zinc-blende aluminum phosphide, (110) surface, t_film = 9.7 Å / DFT-PBEsol / theoretical direct band gap: 1.260 eV; vs experiment: bulk AlP (zincblende, F-43m): smallest direct gap = 3.62 eV (298 K)
2H-PbI2 (P-3m1), sheet, 3 layers / r2SCAN+rVV10 / theoretical direct band gap: 2.688 eV; vs experiment: bulk PbI2 (P-3m1): band gap = 2.55 eV (a direct gap, at about 4 K, from the exciton series)
MgZrN2 (R-3m), (11-20) surface, t_film = 6.4 Å / DFT-HSE06 / theoretical direct band gap: 2.632 eV
NaBiTe2 (R3m), (11-20) surface, t_film = 7.9 Å / DFT-PBEsol / theoretical direct band gap: 0.987 eV
wurtzite GaN (P63mc), (10-10) surface, 8.4 Å film / RPBE+D3 / theoretical direct band gap: 1.556 eV; vs experiment: bulk GaN (wurtzite, P63mc): band gap = 3.4 eV (optical)
InGa2N3 (Imm2), (010) surface, 15.0 Å film / HSE06@PBE / theoretical direct band gap: 1.673 eV
NaBiAsBr (R3m) / HSEsol / theoretical direct band gap: 1.352 eV
Ruddlesden-Popper barium orthostannate, (001) surface, t_film = 19.8 Å / HSE06@PBE / theoretical direct band gap: 4.185 eV
Ge2SSe (Pmc2_1), 2D sheet, 3L / LDA (VWN) / theoretical direct band gap: 1.062 eV; vs experiment: bulk Ge2SSe (alloy, Pnma): smallest direct gap = 1.38 eV (polarised absorption and photoreflectance)
1T-hafnium disulfide, 2D sheet, layer count 1 / PBE+D3(BJ) / theoretical direct band gap: 2.060 eV
α-tungsten trioxide (P4/ncc), (100) surface, t_film = 5.2 Å / DFT-HSE06 / theoretical direct band gap: 4.352 eV; vs experiment: bulk WO3 (P21/c): smallest direct gap = 3.5 eV (direct optical gap, photoelectrochemical)
W2Mo2Se7Te (Pm) / HSEsol / theoretical direct band gap: 1.663 eV
RuAs4 (P2_1/c) / DFT-HSE06 / theoretical direct band gap: 0.967 eV
bismuth phosphate (Cmcm), (001) surface, t_film = 3.6 Å / HSE06@PBE / theoretical direct band gap: 4.525 eV
MnReS4 (P-1) / PBE+D3(BJ) / theoretical direct band gap: 0.704 eV
Ge5Si (I-4m2), (100) surface, 8.1 Å film, hydrogen-capped / GLLB-SC / theoretical direct band gap: 1.621 eV